[PBEsol] indium (space group #221): volume = 27.3 A^3/atom; vs experiment: In (I4/mmm): volume = 26.02 Å³/atom (diffraction)
[PET-OMat-S+D3(BJ) (machine-learned potential)] wurtzite silicon carbide, (0001) in-plane biaxial strain of +0.5%: volume = 10.4 A^3/atom; vs experiment: unstrained SiC (P63mc): volume = 10.34 Å³/atom (diffraction)
[PBEsol] N7Ti4Zr3 (space group #12), [001] axis strained uniaxially by -1.6%: volume = 10.3 A^3/atom
[PBE] SrCdAsBr (space group Pmm2): volume = 32.8 A^3/atom